Computed values

Compound, Space group, Case, Functional, Remark, Calculated VBM–CBM gap [eV], measured
Ta2NbC3, P-62m, "(10-11) surface, 10.0 Å film", PW91, -, 0.00, -
NiFe, Cccm, "(001) surface, 3.7 Å film", PBE, -, 0.00, -
3R-MoSe2, No. 160, "ultrathin sheet, 3 ML", PBE+D3(BJ), -, 0.91, "MoSe2 (R3m): optical gap 1.54 eV (nanostructure, 1 layer, photoluminescence)"
AlGaInP3, No. 156, -, PBEsol, -, 1.08, -
AgMg(11-20), No. 166, 7.5 Å thick, BLYP, -, 0.00, "bulk AgMg (Pm-3m): band gap 0 eV (metallic, no gap)"
AuGaPAs, R3m, -, PBEsol, -, 0.00, -
mackinawite (FeS), No. 129, "ultrathin sheet, 5 ML", rVV10, doubtful, 0.00, FeS (P-62c): band gap 0.1 eV (p-type)
InS, No. 194, "ultrathin sheet, 3 ML", HSE06@PBE, -, 1.92, "bulk InS (Pnnm): band gap 1.9 eV (single crystal, 300 K, optical measurements)"